Computed values

formula	space group	system	functional	remark	result	lab value
orthorhombic AlWS4	Cmmm	-	HSE06	-	mean atomic volume 18.9 Å³ per atom	-
cubic RuNa2Br6	Fm-3m	-	PBEsol+SOC	-	magnetic moment per atom 0.22 Bohr magnetons per atom	-
CsRbSbF5	Amm2	+0.8% biaxial strain in the (100) plane	DSH	-	computed band gap Eg 8.56 eV	-
orthorhombic ScYO3	Pnma	-	SCAN+rVV10	-	formation enthalpy -3.99 eV/atom	-
hexagonal Mo3VN4	P-6m2	[0001]–[1-100] shear strain: +1.2%	r²SCAN	-	average distance from each atom to its closest neighbor 2.105 angstrom; smallest first-neighbour distance of molybdenum 2.110 angstrom; first-shell Mo bond distance (max.) 2.241 angstrom	-
rhombohedral Ta2NbC2	R-3m	at the lattice parameters of NbV2C2	SG4	-	DOS near EF (about ±0.2 eV) 0.282 states/eV per atom	-
tetragonal ZnAgIn2Ba	I4mm	-	r²SCAN	-	DOS near EF (about ±0.2 eV) 0.495 states/eV per atom	-
orthorhombic Al2SrO4	Ama2	-	r²SCAN+rVV10	-	formation enthalpy -3.35 eV/atom	Al2SrO4 (P21): formation enthalpy -2338.9 kJ/mol (298 K)
tetragonal InTi2Si	P4/mmm	-	HSEsol	-	DOS near EF (about ±0.2 eV) 0.323 states/eV per atom	-
Cu3Au-type CdPt3	-	at the lattice parameters of Pt3In	PBEsol	-	lowest Γ-point phonon frequency excluding acoustic modes (imaginary reported as negative) 112.3 cm^-1; λep 0.426; mean free path le of conduction electrons at room temperature 6.657 nm	-
hexagonal Cu2Pt3La	P6/mmm	-	PBEsol	-	incompressibility 174 GPa	-
tetragonal Ir2SrAs2	I4/mmm	-	AM05	-	DOS near EF (about ±0.2 eV) 0.416 states/eV per atom	-
monoclinic GeSnS2	C2/m	-	SOGGA11	-	formation enthalpy -0.22 eV/atom	-
orthorhombic CS2	Cmce	3 GPa	rVV10	without LO-TO splitting	maximum zone-center phonon frequency (no LO-TO splitting) 1509 cm^-1	CS2 (Cmce) at ambient pressure: highest zone-centre phonon 1530 cm⁻¹ (ATR infrared)
tetragonal InLaMgSr	P4mm	-	LAK	-	DOS near EF (about ±0.2 eV) 0.713 states/eV per atom; mean carrier speed at the Fermi energy 3.519 10⁵ m/s	-
trigonal Pt2SiGe3	P3m1	-	r²SCAN	-	mean atomic volume 21.4 Å³ per atom	-
In4AlSb5	I-4m2	-	PBEsol	-	lowest Γ-point phonon frequency excluding acoustic modes (imaginary reported as negative) 34.13 cm^-1	-
orthorhombic Cu2GeTe3	Imm2	uniaxial [001] strain of -1.5%	r²SCAN	without LO-TO splitting	maximum zone-center phonon frequency (no LO-TO splitting) 220 cm^-1	-
hexagonal AgCd5	P-6m2	-	HSE06	doubtful	DOS near EF (about ±0.2 eV) 0.180 states/eV per atom	-
Ba2YSbO6	Fm-3m	on the lattice of Ba2ScSbO6	B3PW91	-	computed band gap Eg 6.75 eV	-
GeSi5N8	F-43m	-	PBEsol	without LO-TO splitting	maximum zone-center phonon frequency (no LO-TO splitting) 961 cm^-1	-
rhombohedral AuRb2Br	R-3m	at the lattice parameters of Rb2AuCl	HSE06	-	average distance from each atom to its closest neighbor 3.427 angstrom; mean Br-site bond distance (CN = 6) 3.412 angstrom	-
inverse Heusler Mn2RuSn	F-43m	-	PBEsol	doubtful: the cells may be in different spin or electronic states, so their differences needn't come from the stated change	DOS near EF (about ±0.2 eV) 1.709 states/eV per atom; mean carrier speed at the Fermi energy 1.359 10⁵ m/s; near-EF spin polarization -10.09 %	-
alpha-AgGaO2	R-3m	-	HSE06	-	computed band gap Eg 2.06 eV	band gap 2.38 eV (α, delafossite)
monoclinic W3MoO12	Pm	-	PBEsol	-	lowest Γ-point phonon frequency excluding acoustic modes (imaginary reported as negative) -94.19 cm^-1	-
ZnO	-	biaxially strained by +2.4% in the (10-10) plane	LDA	-	strain energy Es 7.174 meV/atom; mean in-plane stress σ∥ (positive = tensile) 4.806 GPa	-
tetragonal Al2CS	P-4m2	6 GPa	LDA	-	mean atomic volume 14.1 Å³ per atom	-
SrY2O4	Cmcm	-	PBEsol	-	mean atomic volume 14.6 Å³ per atom	SrY2O4 (Pnma): volume 14.58 Å³/atom (diffraction)
rhombohedral Be3Hg2S4Se	R3m	-	PBEsol	without LO-TO splitting	maximum zone-center phonon frequency (no LO-TO splitting) 613 cm^-1	-
rhombohedral ZnSe	R3m	biaxially strained by +2% in the (0001) plane	HSE06	-	lowest Γ-point phonon frequency excluding acoustic modes (imaginary reported as negative) 45.16 cm^-1	-
hexagonal Hf2S	P63/mmc	uniaxial [11-20] strain of +2.4%	optPBE-vdW	-	lowest Γ-point phonon frequency excluding acoustic modes (imaginary reported as negative) 74.47 cm^-1	-
Sr4GeS5	I4/mmm	-	r²SCAN+SOC	doubtful: it includes the strain energy of another functional's geometry	formation enthalpy -1.97 eV/atom	-